crystal, symmetry, theory, result, experiment
tetragonal BaAl2ThO6, "P4/mmm, No. 123", r2SCAN, cell volume per atom 11.2 Å³/atom, -
tetragonal KF3, "I4/mcm, No. 140", HSE06, "theoretical smallest direct band-gap energy Eg,dir 4.82 eV; density ρ 2.41 g/cm3", -
rhombohedral CaSiF6, "R-3, No. 148", r2SCAN, E_f -3.78 eV atom⁻¹, "CaSiF6 (tetragonal): formation enthalpy -2824 kJ/mol, or -3.659 eV/atom (298.15 K)"
rhombohedral LiCuS, "R-3m, No. 166", the Wannier-Mott model (on r2SCAN's masses and permittivity), Wannier exciton Bohr radius aX 15.7 Å; exciton binding energy Eb (Wannier–Mott model) 0.076 eV, -
Nb7Se2, I4/mmm, r2SCAN, logarithmic average phonon frequency ω_log in r2SCAN 13.0 meV; defect-free London length λL with the r2SCAN functional 62 nm; coherence length ξ of the defect-free superconductor calculated with the r2SCAN functional 72 nm; relative spread of the superconducting gap Δk across the Fermi surface in r2SCAN 87 %; r2SCAN-calculated λ × mean-squared phonon energy 223 meV², -
trigonal NiAs2O6, "P-31m, No. 162", r2SCAN, maximum local magnetic moment 1.71 Bohr magnetons; Js 0.00 T; energetic preference for ferromagnetism over the lowest-lying alternative ordering -11 meV per magnetic atom, "ordered moment 2.11 μB (for Ni, neutron powder diffraction)"
wolframite InTaO4, -, "a calculation of effective masses (r2SCAN on HSE06's structure, without spin-orbit coupling)", ⟨mh*⟩ (r²SCAN) 2.91 m0; electron effective mass for density of states calculations 1.90 m0; electron effective mass in the lightest direction 0.73 m0; effective electron mass mn* in the direction of largest mass 2.20 m0; splitting between the lowest and next conduction bands at the conduction band minimum 0.54 eV; hole density-of-states effective mass 4.31 m0, -
rhombohedral GeAsTe, "R-3m, No. 166", vdW-DF3-opt2, E_f -0.03 eV atom⁻¹, -